[r²SCAN] ScAl2BO6 (space group Pnma), (111) surface: surface energy = 1.69 J/m2
[r²SCAN] NaTl7U2O10 (space group P1): volume = 19.4 Å³/atom
[r²SCAN] triclinic Cl₃Mg₂S₂ (space group P1̄, No. 2): energy of formation = -1.55 eV/atom
[r2SCAN+rVV10] tetragonal CdMn₂Te₄Zn (space group P4̄2m, No. 111): volume = 31.0 Å³/atom
[r2SCAN+rVV10] triclinic Cs₂GeS₄Sn (space group P1̄, No. 2): density = 3.63 g/cm³, cohesive energy = 3.62 eV/atom
[HSE] LiCdAlF6 (space group P6322): calculated band gap = 7.57 eV
[r²SCAN] tetragonal GaOsW₂ (space group P4/nmm, No. 129): net moment = 0.00 μB/atom
[r2SCAN+U] 2H-BaMnO₃ (space group P6₃/mmc, No. 194): calculated least direct gap = 2.75 eV
[r2SCAN+D4] V3Te3I (space group P3m1): calculated band gap = 0.23 eV
[r2SCAN+rVV10] rhombohedral Al₈Cr₇Se₂₀ (space group R3m, No. 160) (remark: the magnetic order is undecided): net moment = 0.74 μB/atom
[r²SCAN] tetragonal Mn₅Si₂₂W₇Zn₂ (space group P4/mmm, No. 123): volume = 12.8 Å³/atom
[r2SCAN+rVV10] rhombohedral Ca₃GeSSe₃ (space group R3m, No. 160): density = 3.95 g/cm³, energy above competing phases = 59 meV/atom, cohesive energy = 4.53 eV/atom
[r²SCAN] tetragonal F₂Zn: volume = 11.6 Å³/atom; vs lab value: volume = 11.56 Å³/atom (293 K, diffraction)
[r2SCAN+rVV10] triclinic Cd₁₅Hg₈S₁₆Se₈Sn (space group P1, No. 1): net moment = 0.00 μB/atom
[HSE] orthorhombic CsFRb₂Se (space group Pna2₁, No. 33): calculated band gap = 2.92 eV
[r²SCAN] monoclinic B₄InKNb₂O₁₂ (space group Pc, No. 7): energy of formation = -2.56 eV/atom
[r²SCAN] hexagonal Ge₂Ta (space group P6₂22, No. 180): shear modulus = 118 GPa, Young's modulus = 284 GPa
[HSEsol] monoclinic Al₅C₂₀N₄PSi₁₈ (space group Pm, No. 6): energy above competing phases = 46 meV/atom
[r²SCAN] monoclinic CuO₆PdV (space group P2₁/m, No. 11): net moment = 0.00 μB/atom
[r2SCAN+U] YBi3O6 (space group P21/c): volume = 18.3 Å³/atom
[r²SCAN] orthorhombic C₂Cr₂Mo (space group Pnma, No. 62): largest atomic moment = 1.29 μB, magnetisation = 0.00 T, size of the spin polarisation at Fermi level = 0.00 %, lead of parallel spins over the best other order = -10 meV per magnetic atom
[r²SCAN] Li2CoN (space group P4/mmm): density = 2.50 g/cm³, energy above competing phases = 34 meV/atom, cohesive energy = 3.51 eV/atom
[r2SCAN+U] TiVO4 (space group P2/m): energy of formation = -2.86 eV/atom
[r2SCAN+U+rVV10] Cu18O17(O2) (space group P1), (001) surface: surface energy = 0.80 J/m2
[r2SCAN+rVV10] KSi2 (space group P-3m1): density = 2.10 g/cm³, cohesive energy = 3.54 eV/atom, states at Fermi level = 0.305 per eV per atom
[r²SCAN] hexagonal CsFN₁₅Si₆Ta₆ (space group P6̄, No. 174): bulk modulus = 74 GPa
[r²SCAN] tetragonal B₂Co₂U (space group I4/mmm, No. 139): density = 10.89 g/cm³, energy above competing phases = 32 meV/atom, cohesive energy = 5.83 eV/atom, states at Fermi level = 0.34 per eV per atom
[r²SCAN] trigonal Ga₇Hf₁₀ (space group P3̄1m, No. 162), (101̄0) surface plane: work function = 4.63 eV
[HSE] monoclinic CoNa₂O₄Zn (space group P2/c, No. 13): calculated least direct gap = 2.65 eV
[r2SCAN+rVV10] Mg2ZnBeTe4 (space group Cm): net moment = 0.00 μB/atom
[r²SCAN] Sr2Am2O5 (space group Cmcm): shear modulus = 36 GPa, Young's modulus = 97 GPa
[r2SCANh] monoclinic Al₁₆N₂₄NbY₇ (space group Pm, No. 6) (remark: the magnetic order is undecided): largest atomic moment = 0.85 μB, magnetisation = 0.04 T